First-principles data

Formula	Space group	Case	Functional	Remark	Calculated E$_{gap}$ [eV]	measured
GeSi$_{5}$C$_{6}$	P3m1, #156	lattice parameters set to PbSi$_{5}$C$_{6}$ values	LDA	-	1.7	-
HfZrO4	Cmmm	-1.6% uniaxial strain along [001]	GGA-PBEsol	-	3.6	-
TaNbW2Se8	P-6m2	-0.5% uniaxial strain along [11-20]	PBE+D3(BJ)	-	0.0	-
NiPt$_{2}$Fe	P4/mmm, #123	under +1.5% shear between [100] and [001]	GGA-PBE	-	0.0	-
Sn2Ge5Si5	P3m1	-	PBE0	doubtful: the step to a band edge, which was taken from another method's bands, may not hold here	0.7	-
CsRbPtCl6	F-43m	at 1.5 GPa	HSE06@PBE	-	3.2	-
tetragonal strontium hafnium oxide	I4/mcm, #140	-	r²SCAN	-	4.7	SrHfO3 (cubic perovskite, Pm-3m): band gap = 6.1 eV
rock-salt germanium(II) selenide	Fm$\bar{3}$m, #225	-	LDA+SOC	doubtful: so small a gap may close between the k-points	0.1	GeSe (Pnma): band gap = 1.13 eV (single crystal, room-temperature absorption)
VTiNb$_{2}$Se$_{8}$	C2/m, #12	(001) in-plane biaxial strain of +0.75%	r²SCAN	-	0.0	-
Pd$_{2}$LaGe$_{2}$	I4/mmm, #139	uniaxial [100] strain of +2%	GGA-PBEsol	-	0.0	unstrained Pd2LaGe2 (I4/mmm): band gap = 0 eV (a metal, no gap)
ZrSnSSe3	P3m1	+2% biaxial strain in the (0001) plane	GW (G0W0 from PBE)	-	1.0	-
2H-CuScO2	P63/mmc	-	HSE	-	3.8	CuScO2 (phase not stated): optical gap = 3.3 eV
paraelectric lithium metaniobate	R$\bar{3}$c, #167	(0001) in-plane biaxial strain of +1%	HSE06@PBE	-	4.4	unstrained LiNbO3 (trigonal, R3c): band gap = 4.0 eV
cubic magnesium dioxide	-	-	HSE06@PBE	-	6.1	MgO2 (Pa-3): optical gap = 4.41 eV (nanostructure, UV-Vis absorption)
Mo$_{7}$TaN$_{8}$	P3m1, #156	-	GGA-PBE	-	0.0	-
Sn$_{2}$SiGeTe$_{8}$	Pmmm, #47	-	HSE	-	0.0	-
HfSSe	-	ultrathin sheet	HSE	-	1.4	-
GaInAsBi	R3m, #160	-	HSE06+D3(BJ)	-	0.0	-
HgNa$_{3}$	Fm$\bar{3}$m, #225	P = 3 GPa	GGA-PBEsol	-	0.0	-
coesite (SiO2)	C2/c	-1.5% biaxial strain in the (001) plane	optB88-vdW	-	5.9	unstrained SiO2 (amorphous, fused silica): band gap = 9.0 eV (298 K)
GaBNAs	Pmn21	-	HSE	-	1.1	-
cubic germanium(II) telluride	-	-	B3LYP	doubtful: the step to a band edge, which was taken from another method's bands, may not hold here	0.9	GeTe (distorted rock salt, R3m): band gap = 0.6 eV
FeNiPBr	-	ultrathin sheet, uniaxially strained in-plane by -0.8%, normal to a shortest lattice vector	r²SCAN	-	0.0	-
SeS (selenium monosulfide)	P2, #3	P = 1.5 GPa	GGA-PBE	-	0.6	-